DFT results

With DFT-PBE, we obtain for tetragonal lead zirconium oxide (PbZrO3) (P4mm, tetragonal) (remark: doubtful: it includes the strain energy of another functional's geometry) a heat of formation of -2.42 eV atom⁻¹.
With SCAN, we obtain for monoclinic LiAgNi2O4 (P2/m, monoclinic) a net magnetization of 0.25 μB per atom.
Calculations on orthorhombic Sr2ZrRuO6 (Pmna, orthorhombic) with SevenNet-l3i5 (machine-learned potential) yield a heat of formation of -2.48 eV atom⁻¹.
Calculations on TiPd2Zn (P4/mmm) (+1% biaxial strain in the (001) plane) with RPBE yield a density of electronic states g(E) within roughly 0.2 eV on either side of the Fermi level of 0.945 states/eV per atom, a Fermi velocity averaged over the Fermi surface of 2.717 10⁵ m/s, an energy relative to the unstrained structure of 1.981 meV per atom and an average in-plane normal stress (+ tensile, − compressive) of 1.956 GPa.
Calculations on orthorhombic Sc2InAlN4 (Cmmm, orthorhombic) (-2% axial strain in the [100] direction) with DFT-PBE (remark: doubtful) yield a CBM effective mass of 0.29 mₑ.
Calculations on hexagonal RuGe (P6_3/mmc, hexagonal) with PET-OMat-S (machine-learned potential) yield an average volume per atom of 18.9 Å3/atom.
Calculations on tetragonal Y3Si6N11 (P4bm, tetragonal) with GFN1-xTB (tight binding) (remark: doubtful) yield a harmonic average of the effective mass of holes over crystal directions of 3.729 mₑ.
Calculations on rhombohedral Sc2InGa2N5 (R-3m, rhombohedral) (keeping the Sc2InAl2N5 lattice) with DFT-PBEsol yield a calculated minimum direct band gap of 2.113 eV.
Calculations on monoclinic silicon dioxide (SiO2) (C2/c, monoclinic) with DFT-PBEsol yield an average volume per atom of 15.1 Å3/atom. Experimentally, it has a volume of 17.22 Å³/atom (diffraction).
Calculations on SnMoS4 (P-6m2) (+1.2% biaxial strain in the (0001) plane) with r²SCAN+rVV10 (remark: doubtful: so small a gap may close between the k-points) yield a calculated energy band gap of 0.06 eV.
Calculations on C15 ZrV2 (Fd-3m, cubic) with MACE-MPA-0 (machine-learned potential) yield an average volume per atom of 16.6 Å3/atom. When it is measured, the volume is 17.09 Å³/atom (diffraction).
Calculations on t-zirconium oxide (+2% axial strain in the [001] direction) with PW91 yield a calculated minimum direct band gap of 4.140 eV. As measured, ZrO2 (tetragonal, P42/nmc) has a smallest direct gap of 5.87 eV (film, nanostructure, 5 nm layers in Al2O3 nanolaminate, Al2O3 absorption subtracted, optical transmission and reflection).
With HSE06@PBE, we obtain for Ge2SSe (P4/nmm) a calculated energy band gap of 0.95 eV. When Ge2SSe (alloy, Pnma) is measured, the band gap is 1.38 eV (polarised absorption and photoreflectance).
With DFT-r2SCAN, we obtain for CdMnSe2 (Pm) a heat of formation of -0.84 eV atom⁻¹.
With DFT (LDA), we obtain for trigonal InAl3N4 (P3m1, trigonal) (-3.6% axial strain in the [0001] direction) a calculated minimum direct band gap of 1.769 eV.
With revPBE, we obtain for hexagonal AgAuGa2O4 (P-6m2, hexagonal) a calculated energy band gap of 0.00 eV.
With AM05, we obtain for cubic HfMn (Pm-3m, cubic) (remark: doubtful: the cell isn't fully relaxed) an average volume per atom of 15.2 Å3/atom.
With DFT-PBE, we obtain for tetragonal tin(IV) sulfide (SnS2) (I-42d, tetragonal) (remark: doubtful; without LO-TO splitting) a maximum zone-center phonon frequency (no LO-TO splitting) of 338 cm^-1. Experiment gives SnS2 (P-3m1) a highest zone-centre phonon of 339 cm⁻¹ (single crystal, room-temperature far-infrared reflectivity).
Calculations on tetragonal Pb2ZrHfO6 (P4/mmm, tetragonal) (under an applied pressure of 9 GPa) with DFT-PBE yield a unit-cell parameter a of 4.101 Å, a length of lattice vector c of 8.204 Å, a calculated density of 9.391 g/cc, a mean nearest-neighbour distance of 2.216 Å and a mean distance between the hafnium site and the 6 closest atoms of 2.046 Å.
With PBE+D3(BJ), we obtain for trigonal NbMoS3Se (P3m1, trigonal) (-1% axial strain in the [1-100] direction) a density of electronic states g(E) within roughly 0.2 eV on either side of the Fermi level of 0.449 states/eV per atom, an energy relative to the unstrained structure of 1.129 meV per atom and a uniaxial stress σ (positive in tension) of -1.790 GPa.
Calculations on monoclinic Ni8GeSi3 (Pm, monoclinic) (-3.6% axial strain in the [001] direction) with DFT-PBE yield a unit-cell parameter a of 5.223 Å, a b lattice parameter of 3.765 Å, a length of lattice vector c of 6.865 Å, a calculated density of 7.706 g/cc, a mean nearest-neighbour distance of 2.290 Å and a shortest bond length from Ni to its first coordination sphere of 2.229 Å.
With DFT-PBE, we obtain for skutterudite NaCo4Sb12 a maximum atom-resolved spin moment of 0.000 μ_B.
With PET-MAD-S 1.6 (machine-learned potential), we obtain for monoclinic SrLuAl4Ge4 (P2/m, monoclinic) a bulk modulus B of 66 GPa.
With rigid-ion Morse (force field), we obtain for rock salt strontia (under an applied pressure of 10 GPa) an average volume per atom of 15.4 Å3/atom. In experiments on SrO (Fm-3m) at ambient pressure, the volume is 17.19 Å³/atom (298 K, diffraction).